Computed values

| formula | space group | case | functional | remark | result | experimental value |
|---|---|---|---|---|---|---|
| NiPdK2H6 | P-3m1 | neutral Ni self-interstitial, cell size N_atoms = 30 | r²SCAN | - | maximum host-atom displacement Δr_max 0.712 Å | - |
| MnCuCs2Cl6 | I4/mmm | neutral Cl vacancy (next to 1 Mn), 30-site supercell, all Δμ = 0 relative to the elemental phases | GGA-PBEsol | doubtful | formation enthalpy 1.7 eV | - |
| titanium(IV) sulfide | I4_1/amd | Nb on the Ti site, on 1 of 8 sublattice sites | r²SCAN | - | unit-cell edge length a 6.953 Å; unit-cell parameter c 9.808 Å; ⟨d⟩ from the doped site to its 6 NNs 2.458 Å; relative variation of the volume per atom 0.439 % | - |
| yttrium orthovanadate | I4_1/amd | - | GGA-PBEsol | - | volume 13 Å^3/atom | volume 13.28 Å³/atom (diffraction) |
| BiCaO2I | Cmcm | N on the O site, on 1 of 12 sublattice sites | SevenNet-0 (machine-learned potential) | - | energy of substitution 4.4 eV | - |
| VMnYSi2 | I-4m2 | - | GGA-PBEsol | doubtful | volume 16 Å^3/atom | - |
| WTa5C6 | C2/m | Ge on the C site (next to 4 Ta and 2 W), on 1 of 18 sublattice sites | GGA-PBEsol | doubtful | energy of substitution 3.6 eV | - |
| Al2NiSc | - | (001)-oriented film, ca. 13 Å thick, outermost aluminum exchanged for zinc | GGA-PBEsol | - | ⟨dNN⟩ 2.463 Å; geometric thickness (center to center of the outermost atoms) 12.42 Å; minimum distance d_min from a substitution site to any atom in the rest of the slab 2.416 Å | - |
| AlNaP2S6 | Fdd2 | neutral S vacancy (site 2 of 3), 40-site supercell, all Δμ = 0 relative to the elemental phases | PET-OMat-S (machine-learned potential) | - | formation enthalpy 1.3 eV | - |
| Hf2AsP | P6_3/mmc | - | PET-MAD-S 1.6 (machine-learned potential) | - | volume 19 Å^3/atom | - |
| AgCd2AlS4 | I-42m | (100) surface, 8.6 Å film | r²SCAN | - | IP 6.5 eV | - |
| AlFeMnMoV | R3m | neutral Mn vacancy, cell size N_atoms = 35 | HSE06 | - | average DOS within approximately ±0.4 eV of the Fermi level 0.427 states/eV per atom | - |
| IrRb3O4 | I4/mmm | - | vdW-DF2 | - | largest local spin magnetic moment μ_spin 0.928 μB | - |
| In2ZnS2Se2 | P1 | Cl on the S site (site 2 of 2), on 1 of 10 sublattice sites | r²SCAN+D3(BJ)-ATM | - | theoretical widest gap in the density of states around EF 1.588 eV; theoretical HOMO-LUMO energy gap ΔEHL 0.000 eV | - |
| Ag4In5 | C2/m | (100) surface, 15.0 Å film | v2-sregTM | - | electron work function 4.2 eV | - |
| ReW2NbSe8 | Imm2 | neutral antisite W on the Se sublattice (site 1 of 4), 24-site supercell, all Δμ = 0 relative to the elemental phases | r²SCAN+rVV10 | doubtful: a missing or small moment may come from starting with too little spin, or none | formation enthalpy 6.2 eV | - |
| AlGa5As5Sb | Cm | - | GW (G₀W₀@r²SCAN) | - | theoretical widest gap in the density of states around EF 1.330 eV; theoretical HOMO-LUMO energy gap ΔEHL 1.330 eV | - |
| ZnRhIrSi | F-43m | - | PET-MAD-S 1.6 (machine-learned potential) | - | VRH shear modulus G 85.81 GPa; aggregate Young's modulus Y (VRH) 228.7 GPa; elastic stiffness c11 328.6 GPa; elastic stiffness c12 176.8 GPa; elastic stiffness c44 93.13 GPa; Poisson's ratio (Hill) 0.332 | - |
| (100)-oriented AgW7 surface | Cmmm | 6.3 Å slab | GGA-PBEsol | - | electron work function 4.3 eV | - |
| Ga2Ag2Mg2Ba | R-3m | Al on the Ga site, on 1 of 8 sublattice sites | HSE06 | - | energy of substitution 0.4 eV | - |
| Ga2SeS | R3m | atomically thin sheet, 1 ML | PBE0@PBE | - | theoretical band gap 3.8 eV | - |
| Ga8P5As3 | P3m1 | Ge on the Ga site (site 2 of 8), on 1 of 24 sublattice sites | r²SCAN | - | unit-cell edge length a 3.909 Å; unit-cell parameter c 25.66 Å; ⟨d⟩ from the doped site to its 4 NNs 2.423 Å; relative variation of the volume per atom 0.300 % | - |
| Cd4AsSe2I | I-42m | neutral I vacancy, cell size N_atoms = 32 | HSE06 | doubtful | net μ_spin per cell 0.250 μB; largest local spin magnetic moment μ_spin 0.009 μB | - |
| Co2PbF6 | P-31m | neutral O in an interstitial position, cell size N_atoms = 27 | BLYP | - | net μ_spin per cell 20 μB; largest local spin magnetic moment μ_spin 2.864 μB | - |